1. SnS2 (tin disulfide) (Fdd2): r²SCAN+rVV10 incompressibility 16 GPa [experiment: SnS2 (berndtite, P-3m1): bulk modulus = 29 GPa (single crystal, isothermal, linear P-V fit to 5 GPa, static compression)]
2. Ca2Al2Se5 (P-3m1): r²SCAN+rVV10 incompressibility 37 GPa
3. ZrNbHgC (P-3m1): r2SCAN incompressibility 141 GPa
4. Li2BaTe2 (I4/mmm): r²SCAN+rVV10 incompressibility 33 GPa
5. MgTi4O9 (C2/m): r2SCAN incompressibility 171 GPa
6. Nb2Co3Si (P63/mmc): r2SCAN incompressibility 210 GPa
7. zircon-type titanium orthosilicate: r2SCAN incompressibility 248 GPa
8. Hf4InC2 (Cmcm): r2SCAN incompressibility 165 GPa
9. Li2MgIn8 (P4/mmm): r2SCAN incompressibility 40 GPa
10. BaLa2O2 (I4/mmm): PBEsol incompressibility 22 GPa
11. Gd2S3-type yttrium oxide: r2SCAN incompressibility 156 GPa [experiment: Y2O3 (C-type cubic bixbyite, Ia-3): bulk modulus = 147 GPa (powder, high-pressure XRD)]
12. Y9Mg4Co (P6_3/mmc): r2SCAN incompressibility 45 GPa
13. ZnAlPS (R3m): r²SCAN+rVV10 incompressibility 85 GPa
14. antiperovskite Ti3AlC: r2SCAN incompressibility 163 GPa [experiment: bulk modulus = 140.4 GPa (powder)]
15. TiWB (Cmcm): r2SCAN incompressibility 251 GPa
16. defect chalcopyrite cadmium gallium telluride (I-4): r2SCAN incompressibility 30 GPa